First-principles data

With PET-MAD-S 1.6 (machine-learned potential), we obtain for Hf2CN [R-3m] (-3% biaxial strain in the (0001) plane) an E_strained − E_unstrained of 33.14 meV atom⁻¹ and a ⟨σ∥⟩ (tension positive) of -15.42 GPa. With DFT (PBE), we obtain for RbPb₂PBr₂ [P6̄m2, No. 187] (ε_biax = -2% in the (0001) plane) a (0001) out-of-plane strain of 1.276 %. Calculations on ordered GaTe₀.₅Se₀.₂₅S₀.₂₅ [P3m1, No. 156] with r2SCAN+D3(BJ) (remark: doubtful: it includes the strain energy of another functional's geometry) yield a formation energy from the elements of -0.52 eV atom⁻¹. With RPBE, we obtain for GeSi₂N₄ [I4̄2d, No. 122] a mean atomic volume of 10.6 Å³ per atom. Calculations on h-BN [P63/mmc] (+2.4% biaxial strain in the (0001) plane) with rev-vdW-DF2 yield a cell length a of 2.570 Å, a c of 6.573 Å, a crystallographic density Dx of 2.192 g/cm^3, an average nearest-neighbor distance ⟨dNN⟩ of 1.484 Å, a shortest N nearest-neighbour distance of 1.484 Å and a longest N–X distance (X = first-shell neighbor) of 1.484 Å. Experimentally, unstrained BN (hexagonal, P63/mmc) has a = 2.5, c = 6.7 Å and a density of 2.27 g/cm³ (theoretical density). Calculations on a nanosheet of InTe (in the unit cell of InSe) with optB88-vdW yield a calculated min. direct gap of 1.621 eV. Calculations on HfVS4 [P-3m1] (-1.2% biaxial strain in the (0001) plane) with rev-vdW-DF2 (remark: doubtful) yield a magnetization M of 0.17 Bohr magnetons per atom. Calculations on Fe₃Al [Fm3̄m, No. 225] with DFT (PBEsol) (remark: doubtful: the average over energy may be far from the value at the Fermi level itself, and can even change the other way) yield a density of states within about 0.2 eV of the Fermi energy of 0.887 states/eV per atom and a spin polarization near the Fermi level of -35.94 %. With PBE+D3, we obtain for α-SnO [P4/nmm] (-2.25% biaxial strain in the (001) plane) a density of states within about 0.2 eV of the Fermi energy of 0.038 states/eV per atom, an E_strained − E_unstrained of 9.613 meV atom⁻¹ and a ⟨σ∥⟩ (tension positive) of -3.771 GPa. With DFT (PBE), we obtain for Pb₂HfNbO₆ [P4/mmm, No. 123] a density of states within about 0.2 eV of the Fermi energy of 0.366 states/eV per atom. With DFT (PBEsol), we obtain for InGaAlP₃ [P3m1, No. 156] (ε_biax = +1.5% in the (112̄0) plane) a (112̄0) out-of-plane strain of -0.909 %. With DFT (PBE), we obtain for ε-Ag3Sn [Pmmn] (-1.5% biaxial strain in the (001) plane) a density of states within about 0.2 eV of the Fermi energy of 0.298 states/eV per atom and a ⟨σ∥⟩ (tension positive) of -0.903 GPa. With WC, we obtain for cubic LaAlO₃ [Pm3̄m, No. 221] (sheared by +2.25% between the [001] and [110] axes) a directional harmonic mean hole mass ⟨1/mh*⟩⁻¹ of 0.913 mₑ, an E_strained − E_unstrained of 2.799 meV atom⁻¹ and a shear stress τ of 3.680 GPa. With GFN1-xTB (tight binding), we obtain for ordered InP₀.₅As₀.₅ [I4̄2d, No. 122] a Hill-averaged shear modulus GH of 19.53 GPa, a Hill-averaged Young's modulus of 52.83 GPa, an elastic tensor component C11 of 76.53 GPa, an elastic tensor component C12 of 50.77 GPa, an elastic tensor component C13 of 51.26 GPa and an elastic tensor component C33 of 76.62 GPa. With PBE+D3(BJ), we obtain for AlCl₃ [C2/m, No. 12] (pressure: 4 GPa) (remark: without LO-TO splitting) a highest phonon wavenumber at q = 0 (without LO–TO splitting) of 456 cm⁻¹. Calculations on Na2GeO3 [Cmc21] (at 15 GPa) with r2SCAN meta-GGA yield a calculated min. direct gap of 4.366 eV. With DFT (PBEsol), we obtain for Ba2SrTi3O9 [Cmmm] (+2% biaxial strain in the (001) plane) a cell length a of 5.697 Å, a lattice constant b of 17.07 Å, a c of 3.897 Å, a crystallographic density Dx of 5.694 g/cm^3, an average nearest-neighbor distance ⟨dNN⟩ of 2.142 Å and a shortest Ba nearest-neighbour distance of 2.799 Å. Calculations on ordered Sn₀.₅Si₀.₅C [P6₃mc, No. 186] (-1.5% strain applied along the [112̄0] axis) with DFT (PBEsol) yield an electron effective mass m* of 0.35 mₑ. With PET-OMat-S (machine-learned potential), we obtain for Ti₂NbVSi₄ [Pmm2, No. 25] a mean atomic volume of 14.8 Å³ per atom. Calculations on Pb₂ZnS₂Se [P3m1, No. 156] with DFT (PBEsol) yield a lowest ω_opt(Γ) (< 0 if imaginary) of 40.91 cm⁻¹. Calculations on ordered PbTi₀.₅Hf₀.₅O₃ [Amm2, No. 38] with DFT (PBEsol) yield an average nearest-neighbor distance ⟨dNN⟩ of 2.041 Å, a cell length a of 4.029 Å and a lattice constant b of 8.003 Å. Calculations on cubic HfO₂ [Fm3̄m, No. 225] with PET-OMat-S (machine-learned potential) yield a mean atomic volume of 10.9 Å³ per atom. In experiments on HfO2 (Fm-3m), the volume is 11.15 Å³/atom (diffraction). Calculations on alpha-CsPbI3 [Pm-3m] with DFT (PBE) yield a formation energy from the elements of -1.14 eV atom⁻¹. Measurements on CsPbI3 (Pnma) find a formation enthalpy of -538.9 kJ/mol (solution calorimetry in DMSO). With DFT (PBEsol), we obtain for SrBiO2I [Cmcm] (-1% uniaxial strain along [100]) an electron effective mass m* of 0.53 mₑ.